Computed values

compound	symmetry	system	method	remark	result	lab value
K3B6O10Cl	R3m, no. 160	-	HSE06	-	unit-cell parameter a 10.07 Å; unit cell dimension c 8.978 Å	a = 10.075, c = 8.864 Å (296 K, diffraction)
yttrium bismuth selenide YBiSe	P4/nmm, no. 129	(100) surface, 4.2 Å film	AM05	-	ionization energy 4.57 eV	-
rubidium gallium bromide RbGaBr6	P1, no. 1	S incorporated on the Br sublattice (site 3 of 6), 1 in 18	PBEsol	-	total magnetic moment per cell 1 μB; max. atomic spin moment ms 0.466 μB	-
Y-Ru-Ni compound Y4RuNi3	P4/mmm, no. 123	neutral Ru-on-Ni antisite defect (site 1 of 2), 32-atom cell	HSE06	-	average DOS within approximately ±0.4 eV of the Fermi level 0.452 states/eV per atom	-
LaGa3	C2/m	(010) surface, 10.6 Å film	LDA	doubtful: it includes the strain energy of another functional's geometry	surface formation energy 1.17 J/m2	-
Mo3Se4	R-3	Cd substituting for Mo, 1 in 12	HSE06	doubtful: the cell isn't fully relaxed	ΔE_sub 1.55 eV	-
Sc-Ir-Bi compound Sc4IrBi2	C2/c, no. 15	Cu incorporated on the Ir sublattice, 1 in 4	BEEF-vdW	doubtful: it includes the strain energy of another functional's geometry	ΔE_sub 1.77 eV	-
Nb-Al compound Nb6Al7	R-3m, no. 166	-	SevenNet-l3i5 (machine-learned potential)	-	incompressibility 155 GPa	-
gallium aluminum phosphide Ga2AlP3	C2, no. 5	(100) surface, 5.8 Å film	PBEsol	-	EA 5.08 eV	-
V2CGe	R3m	(11-20) surface, 8.8 Å film	HSE06	-	work function 3.97 eV	-
NiPdAuZn3	I4/mmm	-	PBEsol	-	atomic volume 13.5 Å³/atom	-
Mg4Sc4Sn4PN11	P1, no. 1	far pair	PBEsol	-	energy of the pair relative to the two isolated defects -0.658 eV	-
lanthanum lead titanium oxide La2PbTiO6	R3, no. 146	N incorporated on the O sublattice (site 1 of 2), 1 in 24	r²SCAN	-	total magnetic moment per cell 0.999 μB; max. atomic spin moment ms 0.245 μB	-
Sb4SSeTe4	-	neutral Te vacancy (site 1 of 4) in a sheet, 20-atom cell, from the pure elements	PET-OMat-S (machine-learned potential)	-	ΔEf 1.47 eV	-
zirconium titanium chromium nitride Zr2Ti2CrN5	I4/mmm, no. 139	-	r²SCAN	-	average DOS within approximately ±0.4 eV of the Fermi level 0.374 states/eV per atom; degree of spin polarisation around EF 7.01 %; max. atomic spin moment ms 2.763 μB	-
Hf2S2SeTe	P1, no. 1	neutral Se vacancy (site 2 of 2), 24-atom cell, from the pure elements	MACE-MPA-0 (machine-learned potential)	doubtful: it includes the strain energy of another functional's geometry	ΔEf 2.87 eV	-